Simulation summary

Crystal  Symmetry  Case  Theory  Result  experiment
CaNiAs  #109  -  DFT (r2SCAN)  width of the photon-energy range with indefinite permittivity 0.00 eV; chroma √(a*² + b*²) 14; lightness L* 77; CIE a* 0.00; CIELAB b* 14; minimum plasma energy over polarizations 3.77 eV  -
Ba2WO5  P4mm  -  DFT (r2SCAN)  V/N 17.8 Å³/atom  -
B2O3-I  -  -  r2SCAN+rVV10  V/N 8.9 Å³/atom  volume = 9.05 Å³/atom (diffraction)
LiZnN  #216  -  rev-vdW-DF2  ρ 4.90 g/cc; E_compound − E_competing phases -62 meV/atom  density = 4.61 g/cm³ (antifluorite type)
Zr2CBi2  P-3m1  -  r2SCAN+rVV10  formation energy from the elements -0.68 eV atom⁻¹  -
Li2SnSe3  #9  -  DFT (r2SCAN)  calculated band gap 1.67 eV  -
LiH  P63/mmc  temperature: 600, bands: hse06, doping: 20  Boltzmann transport at a constant relaxation time (r2SCAN's bands fitted to HSE06's, with spin-orbit coupling)  Seebeck coefficient at 600 K and an electron concentration of 10²⁰ cm⁻³ in the constant relaxation time approximation -162 μV K⁻¹; electron conductivity effective mass m*c (n = 10²⁰ cm⁻³, T = 600 K) 0.43 mₑ; complexity factor Nv*K* at an electron doping level of 10²⁰ cm⁻³ and T = 600 K 2.3; doping-optimized n-type power factor at 600 K for a 10 fs scattering time 17.8 μW/(cm K²); (S²σ)_max for electron doping along the highest-PF axis (CRTA, τ = 10 fs, T = 600 K) 22.7 μW/(cm K²); thermoelectric power factor (PF) anisotropy ratio, best/worst axis, with electron doping optimized for the best axis (T = 600 K) 2.9  -
BaSb2O4  #12  -  DFT (r2SCAN)  formation energy from the elements -1.98 eV atom⁻¹  -
Ra2YSbO6  #225  -  DFT (r2SCAN)  static dielectric constant ε0 18.4  -
ZnAl2S4  #166  -  r2SCAN+rVV10  ρ 2.94 g/cc; cohesive energy of the solid 4.17 eV atom⁻¹  ZnAl2S4 (wurtzite, P63mc): density = 2.727 g/cm³ (prepared at 1100 C, X-ray diffraction)
LaThN2I  #107  -  Slack's formula on r2SCAN+rVV10's elastic constants  phonon thermal conductivity at room temperature (Slack model) 3.2 W m-1 K-1  -
HfAg  #129  -  DFT (r2SCAN)  line resistivity at 8 nm linewidth and 300 K (square cross-section, r2SCAN) 29.3 micro-ohm cm  -
KNbSe2  #187  -  DFT (r2SCAN)  electronic contribution to the dielectric constant 11.35  -
Ba2CdAs2  #36  -  a calculation of effective masses (r2SCAN on HSE06's structure, without spin-orbit coupling)  ⟨mh*⟩ 0.49 mₑ; electron effective mass for density of states calculations 0.18 mₑ; effective electron mass mn* in the direction of lowest mass 0.16 mₑ; maximum directional electron effective mass 0.24 mₑ; interband spacing to the next-higher band at the electron band edge 0.91 eV; hole density-of-states effective mass 0.56 mₑ  -
ZnGaAsTe  #9  -  r2SCAN+rVV10  V/N 25.3 Å³/atom  -
NaSrP  #189  -  DFT (r2SCAN)  largest principal effective mass of holes 1.67 mₑ; energy separation between the highest and second-highest valence bands at the VBM k-point 0.22 eV; hole Fermi surface complexity factor 1.7  -